{"formula": "URu2Si2", "sg": "I4/mmm", "xc": "LAK", "volume [Å³/atom]": 17.0, "experimental value": "volume 16.32 Å³/atom (diffraction)"}
{"formula": "trigonal lithium hexafluorozirconate", "xc": "revPBE+D3", "lattice constant a [Å]": 5.031, "lattice constant c [Å]": 4.689, "experimental value": "a = 4.98, c = 4.66 Å"}